## InSc₆N₇ (C2/m), neutral indium on the scandium site (site 3 of 3), 28-atom cell
DFT-LDA results
calculated largest Eg near the Fermi energy: 0.621 eV
calculated electronic gap between occupied and empty levels: 0.621 eV

## wurtzite ZnSe(101̄0) slab (P6₃mc), 10.4 Å film
DFT (PBEsol) results
conduction band minimum below the vacuum level: 4.0 eV
experimental value: ZnSe (cubic, F-43m): electron affinity 4.09 eV

## PdTe₂, (101̄0)-oriented film, about 11 Å thick
DFT (PBEsol) results
E_vac − EF: 4.9 eV

## B2 FeCo (Pm-3m), (110) surface, 7.9 Å film
DFT (PBEsol) results
net spin moment: 2.2 Bohr magnetons per atom

## Si₅C(100) slab (I4̄m2), 7.1 Å film, hydrogen-capped
PET-MAD-S 1.6 (machine-learned potential) results
γ (relative to bulk and molecular H₂): -0.238 J/m^2

## CsSbO3 (Pm-3m)
DFT-LDA results
volume per atom: 14 A^3/atom

## TiO₂ (P3₁21)
PBE0 results
calculated bandgap energy: 5.7 eV
experimental value: TiO2 (phase not stated): band gap 3.0 eV (bulk)

## OsSe₂ (Pnnm)
DFT (PBEsol) results
volume per atom: 18 A^3/atom
experimental value: OsSe2 (Pa-3): volume 17.52 Å³/atom (diffraction)